| crystal | symmetry | case | theory | remark | result | measured |
|---|---|---|---|---|---|---|
| rhombohedral ScBiMn<sub>2</sub>O<sub>6</sub> | R3, #146 | +1.2% strain applied along the [0001] axis | DFT-PBE | - | total magnetic moment per atom 0.80 μB/atom | - |
| cubic CuAl<sub>2</sub> | Fm-3m, #225 | in the unit cell of PtAl<sub>2</sub> | PET-MAD-S 1.6 (machine-learned potential) | - | bulk modulus K 77 GPa | unstrained CuAl2 (I4/mcm): bulk modulus = 113.4 GPa (4.2 K, ultrasonic pulse-echo) |
| monoclinic TlGeBrI<sub>2</sub> | Cm, #8 | - | DFT-PBE | - | orientationally averaged effective hole mass (harmonic average) 0.509 m₀ | - |
| tetragonal PbSnS<sub>2</sub> | P4/mmm, #123 | - | MACE-MPA-0 (machine-learned potential) | - | volume 26.2 Å3/atom | - |
| GaSe | - | 2D slab, in the unit cell of GaS | DFT-PBEsol | - | ionization potential (IP) 5.75 eV | - |
| TiSiO4 | Cmmm | -1% biaxial strain in the (001) plane | DFT-PBEsol | - | strain energy 2.909 meV per atom; mean in-plane stress (negative in compression) -4.728 GPa | - |
| 1T-SnS<sub>2</sub> | - | at 3 GPa | PBE+D3(BJ) | without LO-TO splitting | highest-frequency Γ mode without LO–TO splitting 338 cm^-1 | SnS2 (P-3m1) at ambient pressure: highest zone-centre phonon = 339 cm⁻¹ (single crystal, room-temperature far-infrared reflectivity) |
| rhombohedral LuOF | R-3m, #166 | - | SevenNet-l3i5 (machine-learned potential) | - | enthalpy of formation -3.74 eV atom⁻¹ | - |
| MoReS4 | - | sheet | optB88-vdW | - | vacuum work function 4.67 eV | - |
| orthorhombic Co<sub>2</sub>InNi | Cmmm, #65 | - | revTPSS | doubtful: it includes the strain energy of another functional's geometry | enthalpy of formation 0.26 eV atom⁻¹ | - |
| GaAlAsSb | P3m1 | - | DFT-PBEsol | doubtful: the gap is so narrow that the bands may be inverted | CBM effective mass 0.11 m₀ | - |
| InSe | - | 2D slab, ε<sub>biax</sub> = +1% in plane | DFT (r2SCAN) | - | frequency of the lowest Γ-point optical mode (negative values denote imaginary frequencies) 66.22 cm^-1 | - |
| rhombohedral SbI<sub>3</sub> | - | biaxially strained by +1% in the (0001) plane | PBE+D3(BJ) | - | lattice parameter a 7.461 angstrom; cell length c 20.34 angstrom; crystallographic density D<sub>x</sub> 5.105 g/cc; mean nearest-neighbor separation 3.019 angstrom; shortest Sb–neighbor distance in the first coordination shell 3.019 angstrom; distance from antimony to the furthest atom in its first coordination sphere 3.057 angstrom | unstrained SbI3 (BiI3 type, R-3): a = 7.466 Å; unstrained SbI3 (R-3): density = 4.85 g/cm³ |
| monoclinic ordered Ga<sub>0.5</sub>Al<sub>0.5</sub>Sb<sub>0.25</sub>As<sub>0.75</sub> | Cm, #8 | - | DFT-PBE | - | theoretical lowest direct band-gap energy E<sub>dir</sub> 0.516 eV | - |
| hexagonal HgO | - | - | PBE+D3(BJ) | - | volume 16.9 Å3/atom | HgO (Imm2): volume = 16.13 Å³/atom (diffraction) |
| LaMnGa2 | P4/mmm | +2.4% biaxial strain in the (001) plane, other dimensions held | DFT-PBEsol | - | DOS within ~0.2 eV of E<sub>F</sub> 0.795 states/eV per atom; DOS spin polarization near E<sub>F</sub> -30.39 %; maximum site-projected spin moment 3.229 Bohr magnetons; strain energy 9.273 meV per atom; mean in-plane stress (negative in compression) 3.376 GPa | - |